crystal, symmetry, method, volume per atom [Å^3/atom], experimental value
NpPuO₅, #15, r2SCAN meta-GGA, 16.0, -
RbMnUTe₅, #51, r²SCAN+rVV10, 32.4, -
CsRb₂LaBr₆, #14, r²SCAN+rVV10, 41.1, -
ScAu2Zn, P4/mmm, r2SCAN meta-GGA, 17.4, -
Ba4AsSe2, Cmcm, r²SCAN+rVV10, 38.8, -
CoRh₄ZnGa₂, #123, r2SCAN meta-GGA, 13.3, -
ZnTcF6, P-31c, r2SCAN meta-GGA, 12.5, -
Gd₄N₂Se₃, #12, r2SCAN meta-GGA, 23.6, -
GaSbTe₂, #166, r²SCAN+rVV10, 28.8, -
Sc4CoRu, I422, r2SCAN meta-GGA, 19.2, -
Ca₂NpPuP₄, #10, r2SCAN meta-GGA, 24.0, -
CaNiRuP₂, #119, r2SCAN meta-GGA, 15.0, -
pyrite-type CoTe₂, -, r2SCAN meta-GGA, 21.6, CoTe2 (Pnnm): volume = 21.60 Å³/atom (diffraction)
Cu2Ag2Au7, Imm2, r2SCAN meta-GGA, 16.9, -
RbCdInBr6, P312, r²SCAN+rVV10, 35.4, -
Rb₃Ta₃O₆(BO₃)₂, #189, r2SCAN meta-GGA, 13.4, -
Ba4Zn3, R-3m, r2SCAN meta-GGA, 39.0, -
BaPdSnGe2, I4mm, r2SCAN meta-GGA, 23.7, -
USeS, #62, r2SCAN meta-GGA, 22.3, -
YPd₄Sn, #55, r2SCAN meta-GGA, 18.4, -
C₁₀H₂₀Cl₂N₂O₂Si₂, #14, r²SCAN+rVV10, 9.6, -
Mg₂OsH₄, #63, r2SCAN meta-GGA, 10.1, -
Ba₂PaSbS₆, #123, r²SCAN+rVV10, 28.2, -
Ir₇Ga, #225, r2SCAN meta-GGA, 14.2, -